Computed values

KTaO₃ (Pnma, no. 62), at 3 GPa by HSE06 => calculated smallest direct gap 3.428 eV, hole mass (harmonic mean over directions) 1.715 m_e [experimental value: KTaO3 (Pm-3m) at ambient pressure: smallest direct gap 4.35 eV (single crystal, spectroscopic ellipsometry)]
Au₂GaAsSe₄ (I4̄, no. 82) by PBEsol => calculated smallest direct gap 0.739 eV
C₄H₁₂I₄N₂ (P1̄, no. 2), at 8 GPa by DD-RSH-CAM => calculated smallest direct gap 2.842 eV
Li₄Hf₂Se₅S (Pm, no. 6) by HSEsol => calculated smallest direct gap 1.583 eV, median energy of the optical transitions 5.703 eV
C₂Br₃N (P2₁/c, no. 14), at 1.5 GPa by r2SCAN+rVV10+SOC => calculated smallest direct gap 3.342 eV
LaAlGa₂O₆ (R3̄, no. 148) by HSE06 => calculated smallest direct gap 5.650 eV, hole mass (harmonic mean over directions) 1.551 m_e
CaHfN₂ (I4₁/amd, no. 141), fixed CaTiN₂ cell by HSE12s => calculated smallest direct gap 0.732 eV
CsAlAsH (P3m1, no. 156), under biaxial strain of +2.4% in the (0001) plane, other dimensions fixed by GW (G₀W₀@PBE) => calculated smallest direct gap 2.355 eV